First-principles data

Calculations on a slab model of the (100) surface of platinum monoboride (thickness: approx. 8 Å) with DFT (PBEsol) yield an a-axis lattice constant of 3.796 Å, a lattice constant b of 7.520 Å, a mean NN distance of 1.895 Å and a z_max − z_min of the atomic positions of 5.601 Å.
With DFT (r2SCAN), we obtain for substitutional Ga on the Cu site (GaCu) in chalcopyrite BCuSe2 (1 in every 8 substituted) an a-axis lattice constant of 5.403 Å, a cell parameter along the c axis of 9.549 Å, an average bond length at the dopant site (4 nearest neighbors) of 2.620 Å and a change in cell volume per atom of 3.105 %.
Calculations on MoV5 (Cmmm, #65) with DFT (r2SCAN) yield an a-axis lattice constant of 4.250 Å, a lattice constant b of 12.82 Å, a cell parameter along the c axis of 3.011 Å, a theoretical density of 7.097 g/cc, a mean NN distance of 2.567 Å and a shortest interatomic distance d_min of 2.549 Å.
With DFT (r2SCAN), we obtain for substitutional Au on the Ni site (AuNi) in InNi3 (P63/mmc, #194) (1 in every 18 substituted) an a-axis lattice constant of 5.336 Å, a cell parameter along the c axis of 4.224 Å, an average bond length at the dopant site (12 nearest neighbors) of 2.686 Å and a change in cell volume per atom of 2.511 %.
With DFT (r2SCAN), we obtain for substitutional Zr on the Fe site (ZrFe) (next to 4 Fe and 4 Si) in triiron silicide (Fm-3m, #225) (1 in every 24 substituted) an a-axis lattice constant of 5.707 Å, an average bond length at the dopant site (8 nearest neighbors) of 2.633 Å and a change in cell volume per atom of 4.647 %.
Calculations on bridgmanite (magnesium metasilicate) with hybrid DFT (HSE06) yield an a-axis lattice constant of 4.923 Å, a lattice constant b of 6.888 Å and a cell parameter along the c axis of 4.768 Å. When it is measured, a = 4.929, b = 6.897, c = 4.775 Å (diffraction, on the paper's own axes).
Calculations on AlRu4Ta3 (P4/mmm, #123) with DFT (r2SCAN) yield an a-axis lattice constant of 3.073 Å, a cell parameter along the c axis of 12.86 Å, a theoretical density of 13.32 g/cc, a mean NN distance of 2.682 Å and a shortest interatomic distance d_min of 2.645 Å.
With DFT (r2SCAN), we obtain for substitutional Au on the Pd site (AuPd) in Pd2Ta3 (I4/mmm, #139) (10% Au doping) an a-axis lattice constant of 3.290 Å, a cell parameter along the c axis of 15.51 Å, an average bond length at the dopant site (14 nearest neighbors) of 2.973 Å and a change in cell volume per atom of 0.558 %.
Calculations on Pt substituting for Pd in SrPdBi2O6 (R3) (1 in 4) with DFT (r2SCAN) yield an a-axis lattice constant of 5.924 Å and an average bond length at the dopant site (6 nearest neighbors) of 2.038 Å.
Calculations on Hg4MgTe5 (Cm, #8) with DFT (r2SCAN) yield an a-axis lattice constant of 8.033 Å, a lattice constant b of 4.643 Å and a cell parameter along the c axis of 19.06 Å.
Calculations on substitutional Re on the Mn site (ReMn) in tetragonal Heusler MnRh2Sb (1 in every 8 substituted) with DFT (r2SCAN) yield an a-axis lattice constant of 4.121 Å, a cell parameter along the c axis of 7.226 Å, an average bond length at the dopant site (12 nearest neighbors) of 2.790 Å and a change in cell volume per atom of 0.289 %.
Calculations on substitutional Cd on the Mn site (CdMn) (next to 4 Br and 2 S) in BiBrMnS2 (C2/m, #12) (1 in every 6 substituted) with DFT (r2SCAN) (remark: not the ground state) yield an a-axis lattice constant of 12.74 Å, a lattice constant b of 3.952 Å, a cell parameter along the c axis of 9.576 Å, an average bond length at the dopant site (6 nearest neighbors) of 2.736 Å and a change in cell volume per atom of 1.012 %.
With DFT (r2SCAN), we obtain for substitutional Cu on the Zn site (CuZn) in Al2Au4LaZn (R-3m, #166) (1 in every 4 substituted) an a-axis lattice constant of 4.400 Å, a cell parameter along the c axis of 27.49 Å, an average bond length at the dopant site (8 nearest neighbors) of 2.683 Å and a change in cell volume per atom of -0.429 %.
With DFT (r2SCAN), we obtain for In9Mg2Sn (P4/mmm, #123) an a-axis lattice constant of 4.537 Å and a cell parameter along the c axis of 14.61 Å.
Calculations on substitutional Ti on the Zr site (TiZr) in C2N2Nb3Zr (P4/mmm, #123) (1 in every 4 substituted) with DFT (r2SCAN) yield an a-axis lattice constant of 3.158 Å, a cell parameter along the c axis of 8.975 Å, an average bond length at the dopant site (6 nearest neighbors) of 2.190 Å and a change in cell volume per atom of -1.447 %.
Calculations on Ba3MgO (Pm-3m, #221) with DFT (r2SCAN) yield an a-axis lattice constant of 5.597 Å, a theoretical density of 4.284 g/cc, a mean NN distance of 3.030 Å and an average distance from Mg to its 12 nearest neighbors of 3.958 Å.
Calculations on Al2LaSc (Fm-3m, #225) with DFT (r2SCAN) yield an a-axis lattice constant of 7.193 Å.
Calculations on HfO5W (Pm, #6) with DFT (r2SCAN) yield an a-axis lattice constant of 6.405 Å, a lattice constant b of 3.775 Å, a cell parameter along the c axis of 7.418 Å, a theoretical density of 8.193 g/cc, a mean NN distance of 1.892 Å and a cell angle beta (conventional cell) of 91.49 degrees.
Calculations on CN4Ti3V2 (I4mm, #107) with DFT (r2SCAN) yield an a-axis lattice constant of 2.951 Å and a cell parameter along the c axis of 21.18 Å.
Calculations on substitutional Cl on the S site (ClS) in LaPd3S4 (Pm-3n, #223) (1 in every 16 substituted) with DFT (r2SCAN) yield an a-axis lattice constant of 6.782 Å, an average bond length at the dopant site (3 nearest neighbors) of 2.516 Å and a change in cell volume per atom of 0.753 %.
With hybrid DFT (HSE06), we obtain for HgS2TeZn2 (Imm2, #44) an a-axis lattice constant of 4.077 Å, a lattice constant b of 12.46 Å, a cell parameter along the c axis of 5.778 Å, a theoretical density of 5.921 g/cc, a mean NN distance of 2.439 Å and a shortest interatomic distance d_min of 2.351 Å.
Calculations on substitutional Sb on the Sn site (SbSn) (5-fold site) in Rh4Sn3Sr2Zn (C222, #21) (1 in every 9 substituted) with DFT (r2SCAN) yield an a-axis lattice constant of 6.300 Å, a lattice constant b of 6.309 Å, a cell parameter along the c axis of 10.74 Å, an average bond length at the dopant site (5 nearest neighbors) of 2.603 Å and a change in cell volume per atom of -0.180 %.
Calculations on substitutional C on the N site (CN) in GaN2PZr4 (P-6m2, #187) (1 in every 8 substituted) with DFT (r2SCAN) yield an a-axis lattice constant of 3.351 Å, a cell parameter along the c axis of 12.97 Å, an average bond length at the dopant site (6 nearest neighbors) of 2.309 Å and a change in cell volume per atom of 0.507 %.
With DFT (r2SCAN), we obtain for SnZr3 (Pm-3m, #221) an a-axis lattice constant of 4.468 Å, a theoretical density of 7.303 g/cc, a mean NN distance of 3.160 Å and an average distance from Zr to its 12 nearest neighbors of 3.160 Å.
With DFT (r2SCAN), we obtain for AlCuHfRh (F-43m, #216) an a-axis lattice constant of 6.227 Å, a theoretical density of 10.23 g/cc, a mean NN distance of 2.696 Å and a shortest interatomic distance d_min of 2.696 Å.
With hybrid DFT (HSE06), we obtain for Se substituting for Te in Sr2PdTeO6 (C2/m) (25% Se) an a-axis lattice constant of 10.70 Å, a lattice constant b of 5.345 Å, a cell parameter along the c axis of 5.058 Å, an average bond length at the dopant site (6 nearest neighbors) of 1.818 Å and a change in cell volume per atom of -1.784 %.
With DFT (r2SCAN), we obtain for substitutional Fe on the Ge site (FeGe) in strontium orthogermanate (P21/c, #14) (1 in every 4 substituted) an a-axis lattice constant of 5.894 Å, a lattice constant b of 7.253 Å, a cell parameter along the c axis of 10.99 Å, an average bond length at the dopant site (4 nearest neighbors) of 1.781 Å and a change in cell volume per atom of -0.078 %.
Calculations on substitutional Pb on the Ga site (PbGa) in As2GaK2Li (Cmce, #64) (1 in every 4 substituted) with DFT (r2SCAN) yield an a-axis lattice constant of 12.77 Å, a lattice constant b of 15.38 Å, a cell parameter along the c axis of 6.331 Å, an average bond length at the dopant site (4 nearest neighbors) of 2.844 Å and a change in cell volume per atom of 4.682 %.
With DFT (r2SCAN), we obtain for I4RbTl3 (Cmmm, #65) an a-axis lattice constant of 10.10 Å, a lattice constant b of 14.28 Å and a cell parameter along the c axis of 5.047 Å.
With DFT (r2SCAN), we obtain for substitutional Mn on the Ni site (MnNi) in AsMg2Ni3 (R-3m, #166) (1 in every 12 substituted) an a-axis lattice constant of 5.022 Å, a cell parameter along the c axis of 11.26 Å, an average bond length at the dopant site (12 nearest neighbors) of 2.678 Å and a change in cell volume per atom of 1.698 %.
Calculations on substitutional Zn on the Pt site (ZnPt) (site 1 of 7) in Al5Pt11 (P2/m, #10) (1 in every 22 substituted) with DFT (r2SCAN) yield an a-axis lattice constant of 5.447 Å, a lattice constant b of 3.952 Å, a cell parameter along the c axis of 10.84 Å, an average bond length at the dopant site (12 nearest neighbors) of 2.744 Å and a change in cell volume per atom of -0.380 %.
Calculations on UFe2P2 (I4/mmm) with DFT (PBEsol) yield an a-axis lattice constant of 3.758 Å, a cell parameter along the c axis of 9.212 Å, a theoretical density of 10.51 g/cc, a mean NN distance of 2.347 Å and an average distance from U to its 16 nearest neighbors of 2.931 Å.